Cd4N2BrI (R-3m, rhombohedral)
functional: GGA-PBEsol
V/N: 19.1 Å³ per atom

MgTiRhTl (F-43m, cubic)
functional: GGA-PBEsol
V/N: 16.7 Å³ per atom

TiSTe (P-6m2, hexagonal), under an applied pressure of 6 GPa
functional: DFT-LDA
V/N: 18.8 Å³ per atom

YHf2 (R-3m)
functional: optPBE-vdW
V/N: 25.2 Å³ per atom

TiNbAl6 (C2/m)
functional: SevenNet-l3i5 (machine-learned potential)
V/N: 16.0 Å³ per atom

TiTaNbIr (F-43m)
functional: PET-MAD-S 1.6 (machine-learned potential)
V/N: 16.3 Å³ per atom

TaGe (I4_1md, tetragonal)
functional: HISS
V/N: 17.5 Å³ per atom

InNi2Sn (P4/mmm, tetragonal)
functional: PET-OMat-S (machine-learned potential)
V/N: 15.8 Å³ per atom

MoCo (P4/mmm), +2% biaxial strain in the (001) plane
functional: TPSS
V/N: 13.0 Å³ per atom

TiTa2Mo (Fm-3m, cubic)
functional: GGA-PBEsol
V/N: 16.6 Å³ per atom

NaAg2Cl3 (I4/mmm, tetragonal)
functional: PET-OMat-S (machine-learned potential)
V/N: 22.3 Å³ per atom

Pb4HgS3Se2 (I4mm, tetragonal)
functional: GGA-PBEsol
V/N: 25.7 Å³ per atom

SnZr3 (I4/mmm, tetragonal)
functional: PET-MAD-S 1.6 (machine-learned potential)
V/N: 22.2 Å³ per atom
measured: SnZr3 (Pm-3n): volume 22.31 Å³/atom (diffraction)

Na2CoSnO4 (P2/m, monoclinic)
functional: HSE
V/N: 11.4 Å³ per atom

Mg3ZnTe4 (Cm, monoclinic)
functional: MACE-MPA-0+D3(BJ) (machine-learned potential)
V/N: 32.1 Å³ per atom

Sr4GeSeI2 (P2/m, monoclinic)
functional: r²SCAN
V/N: 36.7 Å³ per atom

Sr2MnZnO2Te2 (Cm, monoclinic)
functional: PET-OMat-S (machine-learned potential)
V/N: 24.7 Å³ per atom

Ag2InO4 (I4_1/a, tetragonal)
functional: SG4
V/N: 11.9 Å³ per atom

NbRu3Al2 (Cmmm)
functional: GGA-PBEsol
V/N: 14.0 Å³ per atom

BaCaIr2Ge6 (Amm2, orthorhombic), under an applied pressure of 9 GPa
functional: MACE-MPA-0 (machine-learned potential)
V/N: 19.3 Å³ per atom

CuAuZnPbSe4 (I-4, tetragonal)
functional: BEEF-vdW
V/N: 27.0 Å³ per atom

B2PAs (I-42d, tetragonal), under uniaxial strain of -4.5% in the [110] direction
functional: PET-MAD-S 1.6 (machine-learned potential)
V/N: 12.2 Å³ per atom

Ga2SbP (P-4m2)
functional: MS-PBEl
V/N: 24.7 Å³ per atom

Ba2PbF6 (Immm, orthorhombic)
functional: HSE
V/N: 19.1 Å³ per atom

Ni2CuSn (P6_3/mmc, hexagonal)
functional: GGA-PBEsol
V/N: 13.7 Å³ per atom
measured: Ni2CuSn (Fm-3m): volume 13.05 Å³/atom (diffraction)

CaSO2 (Aea2, orthorhombic)
functional: HSE
V/N: 14.4 Å³ per atom

WMoRu3Ag3 (Amm2, orthorhombic)
functional: HISS
V/N: 15.4 Å³ per atom

Cu2In4SbPTe4 (C222, orthorhombic)
functional: BEEF-vdW
V/N: 32.0 Å³ per atom

Mo2STe3 (P-3m1, trigonal)
functional: rVV10
V/N: 24.4 Å³ per atom

elemental selenium (P3_121, trigonal)
functional: DFT-LDA
V/N: 22.9 Å³ per atom
measured: volume 26.10 Å³/atom (diffraction)

Mg2YPt2 (I4/mmm, tetragonal)
functional: r²SCAN
V/N: 19.8 Å³ per atom

HfZrB4 (P6/mmm, hexagonal)
functional: revTPSS
V/N: 9.9 Å³ per atom